Simulation summary

Compound & Space group & Case & experiment & Theory & Remark & Maximum zone-center phonon frequency (no LO-TO splitting) [cm-1] \\
\hline
Nd-Cu-Sn compound NdCuSn$_3$ & I4mm, #107 & - & - & MACE-MPA-0 (machine-learned potential) & not the ground state; without LO-TO splitting & 193 \\
UCdO4 & R-3m & +3% biaxial strain in the (0001) plane & - & DFT (PBEsol) & without LO-TO splitting & 659 \\
silver indium vanadium fluoride AgInVF$_6$ & F-43m, #216 & - & - & PET-OMat-S (machine-learned potential) & without LO-TO splitting & 540 \\
In$_3$GaN$_2$As$_2$ & Cm, #8 & - & - & SevenNet-l3i5 (machine-learned potential) & without LO-TO splitting & 416 \\
hafnium zirconium sulfide HfZr$_5$S$_6$ & P-62m, #189 & - & - & DFT (PBEsol) & without LO-TO splitting & 382 \\
BaSi2 & P4332 & - & BaSi2 (orthorhombic, Pnma): highest zone-centre phonon 486 cm⁻¹ (film, Raman microscopy) & WC & without LO-TO splitting & 363 \\
Mg2AlNbO6 & Fm-3m & - & - & SevenNet-l3i5 (machine-learned potential) & without LO-TO splitting & 955 \\
MnFe2 & Cmcm & - & - & MACE-MPA-0 (machine-learned potential) & without LO-TO splitting & 240 \\
NaCaPbNbO$_6$ & F-43m, #216 & - & - & MACE-MPA-0 (machine-learned potential) & without LO-TO splitting & 796 \\
C5H5BrClN & Pca21 & - & - & PET-OMat-S+D3(BJ) (machine-learned potential) & without LO-TO splitting & 3176 \\
Na$_3$TaSe$_3$Te & Cmc2$_1$, #36 & - & - & PET-OMat-S (machine-learned potential) & without LO-TO splitting & 284 \\
hafnium zirconium nickel antimonide Hf$_3$Zr$_3$NiSb$_2$ & P-62m, #189 & - & - & PET-OMat-S (machine-learned potential) & without LO-TO splitting & 205 \\
lithium lutetium nickel germanide LiLuNiGe & F-43m, #216 & - & - & DFT (PBEsol) & without LO-TO splitting & 402 \\
Ni5Al & Pmmn & - & - & EAM (force field) & without LO-TO splitting & 344 \\
PbHg$_4$S$_3$Se$_2$ & I4mm, #107 & - & - & PET-OMAD-S (machine-learned potential) & without LO-TO splitting & 275 \\
Ba$_3$As$_2$N & P-62m, #189 & - & - & PET-OMat-S+D3(BJ) (machine-learned potential) & without LO-TO splitting & 764 \\
PtAuIn3 & P2/m & - & - & MACE-MPA-0 (machine-learned potential) & without LO-TO splitting & 156 \\
Fe-Pd compound Fe$_3$Pd & Immm, #71 & - & - & DFT (PBEsol) & without LO-TO splitting & 278 \\
La-Pt-Au-In compound La$_3$Pt$_2$AuIn$_3$ & P-62m, #189 & - & - & SevenNet-l3i5 (machine-learned potential) & without LO-TO splitting & 138 \\
Cu-Ni-Cd compound Cu$_3$Ni$_3$Cd$_2$ & Pmmm, #47 & - & - & DFT (PBEsol) & without LO-TO splitting & 248 \\
lanthanum palladium nickel antimonide La$_2$PdNiSb$_2$ & P-6m2, #187 & - & - & DFT (PBEsol) & without LO-TO splitting & 213 \\
Ge$_2$Sn$_7$C$_3$ & Cm, #8 & - & - & PET-MAD-S 1.6 (machine-learned potential) & without LO-TO splitting & 640 \\
Fr-Mn-Bi compound FrMnBi & P4/nmm, #129 & - & - & DFT (PBEsol) & without LO-TO splitting & 169 \\
lutetium titanium nitride LuTi$_3$N$_4$ & P6$_3$/mmc, #194 & - & - & r2SCAN meta-GGA & without LO-TO splitting & 621 \\
Li$_2$GeTe$_3$ & Imm2, #44 & - & - & PET-OMat-S (machine-learned potential) & without LO-TO splitting & 324 \\
Ag$_2$ZnSiSSe$_3$ & Cm, #8 & - & - & DFT (PBEsol) & without LO-TO splitting & 457 \\
InB$_3$N$_4$ & Cm, #8 & - & - & GFN1-xTB (tight binding) & doubtful: it relaxed to a cell whose proportions differ from the given one's by over 8%; without LO-TO splitting & 1235 \\
Hf-Pt compound HfPt$_8$ & I4/mmm, #139 & - & - & GFN1-xTB (tight binding) & without LO-TO splitting & 126 \\
C$_4$H$_{10}$N$_2$O$_4$ & P2$_1$2$_1$2$_1$, #19 & at a pressure of 4 GPa & - & HSE06+D3(BJ) & without LO-TO splitting & 3627 \\
α-Y$_2$Si$_2$O$_7$ & P-1, #2 & -0.5% strain applied along the [001] axis & - & DFT (PBEsol) & without LO-TO splitting & 1018 \\
tetragonal Zn₄SSeTe₂ & P4̄m2 & - & - & Stillinger-Weber (force field) & without LO-TO splitting & 418 \\
Mo-Ir-Pt compound MoIr$_3$Pt$_4$ & I4/mmm, #139 & - & - & PET-OMat-S (machine-learned potential) & without LO-TO splitting & 197 \\